DFT results

Crystal & Space group & System & Theory & Remark & Result & experiment \\
\hline
dissociative attachment process e + SnH$_3$(SH) → H + SnH$_2$(SH)⁻ in the gas phase & - & - & CCSD(T)//ωB97X-D3(BJ) & not checked against measurements & thermodynamic threshold energy at 0 K 0.79 eV & - \\
ZnO (zinc oxide) & - & N substitutional on O, charge -1, no free-carrier scattering, 1e20 defects/cm³ & r²SCAN + T-matrix and Boltzmann transport & this method missed its lab check on dopants that give free carriers; the defect's scattering is probably a little low & in-plane (⊥ c) lattice thermal conductivity at 300 K 44.0 W/mK; κ$_L$ ∥ c at 300 K 48.0 W/mK & - \\
monoclinic hafnium oxide & No. 14 & defect pair of an interstitial H atom and a Sn substitutional on Hf, charge -1 & r2SCAN & - & Hf Bader charge (one atom, 4.2 Å from the defect center) 2.64 e & - \\
cubic Laves phase HfZn$_2$ & - & - & rev-vdW-DF2 & - & volume 16.2 Å^3/atom & volume 16.34 Å³/atom (diffraction) \\